Calculated properties

Ag2CuPO4 (P1) was studied in r2SCAN, where its K_0 equals 79 GPa.
rhombohedral Ra2P (R-3m, #166) was studied in r2SCAN+D4, where its K_0 equals 12 GPa.
Within PBEsol, orthorhombic La2GaSe (Cmcm, #63) is found to have a K_0 of 63 GPa.
Within r2SCAN, triclinic CaNi35Zn44 (P-1, #2) is found to have a K_0 of 151 GPa.
Within r2SCAN+rVV10, cubic manganese dinitrate (Pa-3, #205) is found to have a K_0 of 36 GPa.
Within r2SCAN, cubic Ti4Zn2O (Fd-3m, #227) is found to have a K_0 of 151 GPa.
rhombohedral MgPt(BO3)2 (R-3, #148) was studied in r2SCAN, where its K_0 equals 165 GPa.
monoclinic LaGa3Te6 (C2/c, #15) was studied in r2SCAN+rVV10, where its K_0 equals 29 GPa.
rhombohedral Sr3Ir2O9 (R-3c, #167) was studied in r2SCAN, where its K_0 equals 91 GPa.
orthorhombic indium orthophosphate (Pmn21, #31) was studied in r2SCAN, where its K_0 equals 56 GPa. Experiment gives InPO4 (Cmcm) a bulk modulus of 97 GPa (powder, synchrotron XRD in a diamond anvil cell).
Within r2SCAN, rhombohedral Nb7Ge2C6 (R-3m, #166) is found to have a K_0 of 240 GPa.
monoclinic Ca2MnCr2VO8 (Pc, #7) was studied in r2SCAN+U, where its K_0 equals 183 GPa.